Within MACE-MPA-0 (machine-learned potential), CrMo₇N₈ in Pmm2, #25 ((001)-plane biaxial strain: +1.2%) is found to have an average volume per atom of 9.9 A^3/atom. Ti5NbC3N3 in Cm (-1.6% uniaxial strain along [100]) was studied in GFN1-xTB (tight binding), where its average volume per atom equals 8.9 A^3/atom. tungsten mononitride in P6₃/mmc, #194 was studied in optB88-vdW, where its average volume per atom equals 10.2 A^3/atom. Measurements on WN (P-6m2) find a volume of 10.23 Å³/atom (diffraction). H₂KO₃PS in Cm, #8 ((100)-plane biaxial strain: +1%) was studied in PET-OMat-S+D3(BJ) (machine-learned potential), where its average volume per atom equals 14.3 A^3/atom. As measured, unstrained H2KO3PS (Cm) has a volume of 14.40 Å³/atom (293 K, diffraction). stannic oxide in I4/mmm, #139 was studied in PET-OMat-S (machine-learned potential), where its average volume per atom equals 30.0 A^3/atom. As measured, SnO2 (P42/mnm) has a volume of 11.92 Å³/atom (diffraction). Within PET-OMat-S (machine-learned potential), NiPdPt₂ in Pmmm, #47 is found to have an average volume per atom of 14.4 A^3/atom. zinc(II) oxide was studied in DFT-PBEsol, where its average volume per atom equals 11.9 A^3/atom. In experiments on it, the volume is 11.90 Å³/atom (298 K, diffraction). Within DFT-PBE, ordered GeTe₀.₅Se₀.₅ in R3m, #160 ((0001)-plane biaxial strain: -3%) is found to have an average volume per atom of 25.3 A^3/atom. hcp cadmium metal ((101̄0)-plane biaxial strain: -4.5%) was studied in DFT-PBEsol, where its average volume per atom equals 20.9 A^3/atom. In the lab, unstrained Cd (P63/mmc) shows a volume of 21.59 Å³/atom (diffraction). InLi₂Pb in Cmcm, #63 was studied in DFT-PBE, where its average volume per atom equals 21.4 A^3/atom. BiCa₆N₂Sb in Fm3̄m, #225 was studied in DFT-r2SCAN, where its average volume per atom equals 23.0 A^3/atom. elemental silver in C2/m, #12 was studied in EAM (force field), where its average volume per atom equals 17.1 A^3/atom. In the lab, Ag (Fm-3m) shows a volume of 17.05 Å³/atom (293 K, diffraction). Within DFT-r2SCAN, O₁₂ReW₃ in Pmm2, #25 is found to have an average volume per atom of 13.7 A^3/atom. Al₂BeCSi in P3m1, #156 (under 3 GPa) was studied in DFT-r2SCAN, where its average volume per atom equals 14.2 A^3/atom. Within DFT-r2SCAN, thiospinel CuIr₂S₄ is found to have an average volume per atom of 17.2 A^3/atom. When it is measured, the volume is 17.05 Å³/atom (295 K, diffraction). Within optB88-vdW, ordered LuIn₀.₅Ga₀.₅Se₃ in P3̄m1, #164 (remark: doubtful: the cell isn't fully relaxed) is found to have an average volume per atom of 28.8 A^3/atom.